First-principles data

| Formula | Space group | System | Theory | Remark | Result | experiment |
|---|---|---|---|---|---|---|
| MoHfCN | P3m1 | -3% isotropic strain within the (0001) plane | DFT (PBE) | - | average DOS within approximately ±0.2 eV of the Fermi level 0.343 states/eV per atom; average band velocity magnitude at E_F 3.723 10⁵ m/s | - |
| SnTiS3Se | P3m1 | - | PBE+D3(BJ) | - | average volume per atom 21 Å³/atom | - |
| LiHgP | F-43m | +2% biaxial strain in the (111) plane | DFT-LDA | - | average volume per atom 19 Å³/atom | - |
| Zr5CuPb3 | P63/mcm | at 1 GPa | MACE-MPA-0 (machine-learned potential) | - | lowest zone-center optical phonon frequency (negative if imaginary) 26.93 1/cm | - |
| MoTi3Si8 | C222 | - | DFT (PBEsol) | - | average DOS within approximately ±0.4 eV of the Fermi level 0.320 states/eV per atom | - |
| Pt7Si4 | Imm2 | at a pressure of 4 GPa | DFT (PBEsol) | - | distance from Si to its farthest first-shell neighbor 3.071 Å; dilatation ΔV/V -1.691 % | - |
| Ti2PbSr3O9 | P-3m1 | - | DFT (PBE) | doubtful: it includes the strain energy of another functional's geometry | E_f -2.6 eV atom⁻¹ | - |
| Al3As2Sb | P3m1 | +1% isotropic strain within the (0001) plane | DFT (PBEsol) | - | average volume per atom 25 Å³/atom | - |
| graphite (carbon) | P63/mmc | +2% isotropic strain within the (0001) plane | r2SCAN+rVV10 | without LO-TO splitting | highest-frequency Γ mode without LO–TO splitting 1459 1/cm | unstrained C (hexagonal graphite, P63/mmc): highest zone-centre phonon 1588 cm⁻¹ (298 K, E1u mode, infrared-active, infrared reflectance) |
| SnHfCd4O8 | P2/m | +0.5% isotropic strain within the (010) plane | DFT (PBEsol) | doubtful | hole effective mass (harmonic mean over directions) 1.649 m_e | - |
| BiFeO3 | R3c | +1% biaxial strain in the (0001) plane | DFT (PBE) | not the ground state | average DOS within approximately ±0.2 eV of the Fermi level 0.549 states/eV per atom; spin polarisation near the Fermi level -52.37 %; largest single-site spin moment (m_max) 3.503 μB | unstrained BiFeO3 (R3c): ordered moment 3.75 μB (for Fe) |
| NbNaS2 | P63/mmc | +3% isotropic strain within the (10-10) plane | PET-OMAD-S (machine-learned potential) | - | energy difference ΔE with respect to the unstrained lattice 13.72 meV/atom; average in-plane normal stress (+ tensile, − compressive) 4.047 GPa | - |
| HfZr5Ti4Si6 | Amm2 | - | PET-OMAD-S (machine-learned potential) | - | lowest zone-center optical phonon frequency (negative if imaginary) 71.76 1/cm | - |
| Ti2N | R-3m | - | DFT (PBE) | - | average volume per atom 13 Å³/atom | Ti2N (I41/amd): volume 12.58 Å³/atom (diffraction) |
| GaLi | Fd-3m | - | DFT-LDA | - | lowest zone-center optical phonon frequency (negative if imaginary) 188.1 1/cm | - |
| AgLiCl2 | R-3m | - | GLLB-SC | - | calculated bandgap energy 5.0 eV | - |
| Pb3SSeTe | Imm2 | - | LAK | - | calculated bandgap energy 0.9 eV | - |
| SiGeAs2O | P21 | - | SevenNet-l3i5 (machine-learned potential) | doubtful: it relaxed to a cell whose proportions differ from the given one's by over 8%; without LO-TO splitting | highest-frequency Γ mode without LO–TO splitting 799 1/cm | - |
| Pb2SrInO6 | Fm-3m | - | SevenNet-l3i5 (machine-learned potential) | - | lowest zone-center optical phonon frequency (negative if imaginary) -210.4 1/cm | - |
| tetrairon nitride | Pm-3m | - | PET-OMat-S (machine-learned potential) | - | bulk modulus B 126 GPa | bulk modulus 155 GPa (high-pressure X-ray diffraction at room temperature) |
| HInO2 | Pmn21 | -1.5% [001] uniaxial strain | DFT (PBEsol) | doubtful | hole effective mass (harmonic mean over directions) 1.105 m_e | - |
| scandium aluminate | Pm-3m | - | MACE-MPA-0 (machine-learned potential) | without LO-TO splitting | highest-frequency Γ mode without LO–TO splitting 845 1/cm | - |
| tantalum nitride | P63/mmc | - | MACE-MPA-0 (machine-learned potential) | - | average volume per atom 11 Å³/atom | volume 9.89 Å³/atom (diffraction) |
| C16 FeZr2 | - | - | DFT (PBEsol) | - | average DOS within approximately ±0.2 eV of the Fermi level 0.975 states/eV per atom | - |
| ZrN | P63/mmc | +2.25% biaxial strain in the (10-10) plane | DFT (r2SCAN) | - | average DOS within approximately ±0.2 eV of the Fermi level 0.289 states/eV per atom; energy difference ΔE with respect to the unstrained lattice 20.15 meV/atom; average in-plane normal stress (+ tensile, − compressive) 11.55 GPa | - |
| beta-PdBi2 | - | uniaxial ε_[110] = -3.6%, ε_⊥ = 0 | PBE+D3(BJ) | - | average nearest-neighbor distance 2.913 Å; smallest first-neighbour distance of bismuth 2.913 Å; distance from Bi to its farthest first-shell neighbor 2.981 Å | - |
| Ti3HfSi3Ge | Pm | - | DFT-LDA | - | average volume per atom 15 Å³/atom | - |
| BePdF6 | R-3 | -2.4% biaxial strain in the (0001) plane | DFT (PBE) | doubtful | conduction-band effective mass 3.26 m_e | - |
| cubic perovskite cesium zinc trifluoride | - | - | DFT (PBEsol) | - | bulk modulus B 76 GPa | - |
| Al3PAs2 | Imm2 | +2% [010] uniaxial strain | DFT (r2SCAN) | - | hole effective mass (harmonic mean over directions) 0.297 m_e; energy difference ΔE with respect to the unstrained lattice 3.296 meV/atom; tension-positive uniaxial stress 2.374 GPa | - |
| Al5Ni2 | R-3m | -0.8% isotropic strain within the (0001) plane | LAK | - | average DOS within approximately ±0.2 eV of the Fermi level 0.328 states/eV per atom | - |
| copper indium oxide | P3m1 | (0001) plane strained biaxially by -2.25%, remaining dimensions unchanged | DFT-LDA | - | average DOS within approximately ±0.2 eV of the Fermi level 0.402 states/eV per atom; average band velocity magnitude at E_F 1.998 10⁵ m/s; energy difference ΔE with respect to the unstrained lattice 13.32 meV/atom; average in-plane normal stress (+ tensile, − compressive) -7.521 GPa | - |